| Compound | Symmetry | System | Theory | Remark | Result | observed |
|---|---|---|---|---|---|---|
| SrMnZnAs (strontium manganese zinc arsenide) | P4/nmm | - | GGA-PBEsol | - | atomic volume 21 Å^3/atom | - |
| Cs1 F6 I1 | R$\bar{3}$m | - | r²SCAN | - | reflectance at 589 nm 6.719 %; refractive index at a wavelength of 589 nm 1.700; extinction coefficient at 589 nm 0.000 | - |
| Cd4 Mg1 S1 Te4 | I$\bar{4}$m2 | - | HSE | - | calculated bandgap energy 1.8 eV | - |
| Ni$_5$Ge (nickel germanide) | Cmmm | - | PET-OMat-S (machine-learned potential) | without LO-TO splitting | highest Γ-point phonon frequency 282 cm^-1 | - |
| Ba2ZrO2Se2 | I4/mmm | - | mBEEF | - | atomic volume 23 Å^3/atom | - |
| Ti2PtNiSi2 | R3m | - | GGA-PBEsol | - | C$_{44}$ 79.42 GPa; Poisson's ratio (Hill) 0.295; polycrystalline longitudinal sound velocity 6.237 km s⁻¹; isotropic aggregate V$_S$ 3.361 km s⁻¹; elastic Debye temperature θ$_D$ 449.3 K | - |
| Al3 As5 Ga4 P2 | Imm2 | - | PET-MAD-S 1.6 (machine-learned potential) | - | ΔE$_f$ -0.5 eV per atom | - |
| wadsleyite (Mg2SiO4) | Imma | at 10 GPa | CHGNet 0.3.0+D3(BJ) (machine-learned potential) | - | atomic volume 9 Å^3/atom | Mg2SiO4 (Imma) at ambient pressure: volume 9.61 Å³/atom (diffraction) |
| RbTe (rubidium telluride) | P$\bar{6}$2m | pressure: 0.5 GPa | PET-OMat-S (machine-learned potential) | - | atomic volume 47 Å^3/atom | - |
| NbPd$_2$ intermetallic | Immm | uniaxially strained by +1% along [100] | r²SCAN | - | atomic volume 16 Å^3/atom | - |
| MnPd$_4$Ag intermetallic | P$\bar{1}$ | - | HSE12s | - | magnetic moment 0.0 μB per atom | - |
| Ca1 S1 Se1 Zn1 | P6$_3$mc | - | vdW-DF-C09 | - | electron effective mass m* 0.16 m₀ | - |
| O2 Sr2 Te2 Zr1 | I4/mmm | - | CAM-B3LYP | - | absorption edge at α = 10 μm⁻¹ 4.558 eV; reflectance at 589 nm 15.08 %; refractive index at a wavelength of 589 nm 2.269; extinction coefficient at 589 nm 0.000; refractive index at a wavelength of 193 nm 2.524; extinction coefficient at 193 nm 0.800 | - |
| LuCu$_6$N$_8$ (lutetium copper nitride) | Fm$\bar{3}$m | - | r²SCAN | - | ΔE$_f$ 0.6 eV per atom | - |
| chi-WCo$_3$ | - | (0001) in-plane biaxial strain of +2.4%, no out-of-plane cell relaxation | GGA-PBEsol | - | avg. NN distance r$_{NN}$ 2.501 Å; minimum first-shell distance around Co 2.489 Å; maximum distance from Co to its first-shell neighbors 2.655 Å | - |
| C1 Cl2 Eu2 N2 | C2/m | - | GGA-PBEsol | doubtful | electron effective mass m* 1.12 m₀ | - |
| Sc$_2$PdRh intermetallic | P4/mmm | - | r²SCAN | - | density 7.191 g/cm³; avg. NN distance r$_{NN}$ 2.813 Å; cell parameter a 3.238 Å; lattice constant c 26.36 Å; average Rh-site bond length (14 nearest neighbors) 2.988 Å | - |
| ZrNbNi$_{12}$Sb$_2$ (zirconium niobium nickel antimonide) | I4/mmm | - | GGA-PBEsol | - | C$_{33}$ 291.9 GPa; C$_{44}$ 105.3 GPa; Poisson's ratio (Hill) 0.316; polycrystalline longitudinal sound velocity 5.717 km s⁻¹; isotropic aggregate V$_S$ 2.963 km s⁻¹; elastic Debye temperature θ$_D$ 427.1 K | - |
| pyrite-type PdSe$_2$ | - | pressure: 5 GPa | HSE | - | calculated bandgap energy 0.0 eV | PdSe2 (orthorhombic, Pbca): band gap 0.4 eV (polycrystal, thermal gap, p-type) |
| MgPSe3 | R-3 | - | GLLB-SC | - | hole effective mass (harmonic mean over directions) 0.924 m₀ | - |
| Cd$_2$Nb$_2$O$_7$ (cadmium niobium oxide) | C2/m | - | MACE-MPA-0 (machine-learned potential) | - | atomic volume 16 Å^3/atom | Cd2Nb2O7 (Fd-3m): volume 12.67 Å³/atom (diffraction) |
| F2 H1 K1 | R$\bar{3}$m | - | LC-ωPBE | - | calculated lowest direct bandgap 14.22 eV | - |
| MnPdSb4 | P2/m | spins up-up-down-down | WC | - | electronic density of states near the Fermi level (within about 0.4 eV) 0.481 states/eV per atom; max. atomic spin moment m$_s$ 1.571 Bohr magnetons | - |
| C28H12F4N4O2S2 | P-1 | - | HSE06+D3(BJ) | doubtful | hole effective mass (harmonic mean over directions) 1.540 m₀ | - |